Calculations on TlSe-type thallium indium ditelluride with GGA-PBEsol (remark: doubtful: the gap is so narrow that the bands may be crossed or inverted) yield a computed smallest direct gap of 0.259 eV.
Calculations on CaMgS2 (No. 166) (in the SrMgS2 lattice) with r²SCAN yield a computed smallest direct gap of 3.974 eV.
Calculations on yttrium metaborate (YB3O6) (No. 72) ((100)-plane biaxial strain: +2.4%, cell clamped out of plane) with DFT-LDA yield a computed smallest direct gap of 4.779 eV.
Calculations on aluminum nitride (AlN) (No. 216) with GGA-PBE yield a computed smallest direct gap of 4.113 eV. Experiment gives AlN (F-43m) a smallest direct gap of 5.93 eV (film, spectroscopic ellipsometry).